DFT results

Ag$_{2}$KNbSe$_{4}$ (Ama2, No. 40) by HSE06 hybrid DFT → calculated band gap 2.14 eV
BiCsF$_{7}$In (Amm2, No. 38) by HSE06 hybrid DFT → net magnetic moment 0.00 μB/atom
LiTiCo2 (Fm-3m) by r2SCAN meta-GGA → formation energy 0.06 eV/atom
CrFO$_{2}$V (Cc, No. 9) by HSE06 hybrid DFT → calculated least direct gap 0.61 eV
Bi$_{4}$CoNaO$_{8}$ (P$\bar{1}$, No. 2), spin-restricted by r²SCAN+U → volume 14.9 Å³/atom
F$_{12}$Mn$_{4}$Rb$_{3}$ (Im$\bar{3}$m, No. 229) by r2SCAN meta-GGA → formation energy -2.98 eV/atom
O$_{6}$Pb$_{2}$TiV (P4mm, No. 99) by r²SCAN+U → formation energy -2.30 eV/atom
FeO$_{6}$Pb$_{2}$Ta (Amm2, No. 38) by r²SCAN+U → density 9.51 g/cm³, energy above competing phases 22 meV/atom
AgInS$_{4}$Zn$_{2}$ (Pc, No. 7) by r²SCAN+rVV10 → calculated band gap 1.53 eV; vs measured: Ag0.5In0.5ZnS2 (alloy): optical gap = 1.95 eV (solid solution of ZnS and AgInS2)
Rb2TcF6 (P-3m1) by r2SCAN meta-GGA → density 4.31 g/cm³, energy above competing phases -67 meV/atom, cohesive energy 4.32 eV/atom
BeGaAsTe (R3m) by HSE06 hybrid DFT → calculated band gap 1.73 eV
RbLiMoO4 (P63) by PBE0 → band gap by PBE0 6.84 eV
Ni$_{3}$O$_{6}$Sr (C2/m, No. 12) by r2SCAN meta-GGA → density 4.91 g/cm³, cohesive energy 4.79 eV/atom
H$_{4}$Na$_{3}$Rh (I4/mmm, No. 139) by G₀W₀@r²SCAN, before the exciton → calculated band gap by G0W0, before the exciton 1.88 eV
Li$_{2}$MnNiO$_{4}$ (P1, No. 1) by r²SCAN+U → net magnetic moment 0.38 μB/atom
Cl$_{10}$CrNi$_{4}$ (Pnnm, No. 58) by r²SCAN+U+rVV10 → formation energy -1.04 eV/atom
CsScTe$_{2}$ (R$\bar{3}$m, No. 166) by r²SCAN+rVV10 → density 5.07 g/cm³, energy above competing phases -34 meV/atom, cohesive energy 3.98 eV/atom
H$_{6}$Mg$_{3}$Os (Amm2, No. 38) by r2SCAN meta-GGA → volume 10.4 Å³/atom
Mg3TeO6 (R-3) by r2SCAN meta-GGA → density 4.47 g/cm³, cohesive energy 4.78 eV/atom; vs measured: density = 4.45 g/cm³ (single crystal, X-ray density, X-ray diffraction)
Mg$_{4}$NiS$_{5}$ (P$\bar{3}$m1, No. 164) by HSE06 hybrid DFT → band gap by HSE06 2.79 eV
F$_{7}$HfY (P2$_{1}$/m, No. 11) by r2SCAN meta-GGA → formation energy -4.20 eV/atom
Cr$_{2}$O$_{6}$Si (P4$_{2}$/mnm, No. 136) by DFT (PBE) → shear modulus 135 GPa, Young's modulus 343 GPa
Ba$_{2}$SnTe$_{3}$ (Pmn2$_{1}$, No. 31) by r²SCAN+rVV10 → volume 40.3 Å³/atom
BaGa$_{2}$GeSe$_{6}$ (P1, No. 1) by HSE06 hybrid DFT → calculated least direct gap 2.87 eV; vs measured: BaGa2GeSe6 (alloy, R3): band gap = 2.22 eV